Simulation summary

When LuCu2O4 [I4_1/a, no. 88] (-1% uniaxial strain along [001]) is calculated with r2SCAN meta-GGA, the volume per atom is 10.5 Å³ per atom.
We ran MACE-MPA-0 (machine-learned potential) on ZnPtSn [F-43m, no. 216] and found that its volume per atom is 20.2 Å³ per atom.
We ran MACE-MPA-0 (machine-learned potential) on La3Mn2N3P2 [I4/mmm] and found that its volume per atom is 15.5 Å³ per atom.
When Zr6RuSe [P-1] is calculated with HSE06 hybrid DFT, the volume per atom is 21.7 Å³ per atom.
We ran SevenNet-0 (machine-learned potential) on Co8Fe4GaSi3 [Pm-3m] and found that its volume per atom is 11.3 Å³ per atom.
When CuNbO3 [C2/m, no. 12] (+1.5% uniaxial strain along [100]) is calculated with HSE06 hybrid DFT, the volume per atom is 14.1 Å³ per atom. In experiments on unstrained CuNbO3 (C2/m), the volume is 13.54 Å³/atom (diffraction).
When zirconium pentatelluride (ZrTe5) [Cmcm, no. 63] is calculated with SCAN+rVV10, the volume per atom is 33.6 Å³ per atom.
We ran PET-OMAD-S (machine-learned potential) on Pb5SnS3Te3 [P3m1, no. 156] (-2.4% uniaxial strain along [0001]) and found that its volume per atom is 28.8 Å³ per atom.
When Co2PdSe4 [P-1, no. 2] (C2/m order) is calculated with GGA-PBEsol, the volume per atom is 17.0 Å³ per atom.
We ran HSE06 hybrid DFT on Sr2ZrO2Se2 [I4/mmm, no. 139] and found that its volume per atom is 20.5 Å³ per atom.
When Y3CuO [P4/mbm, no. 127] is calculated with r2SCAN meta-GGA, the volume per atom is 20.4 Å³ per atom.
When Ba3ScSn2O9 [P-3m1, no. 164] is calculated with MACE-MPA-0 (machine-learned potential), the volume per atom is 14.8 Å³ per atom.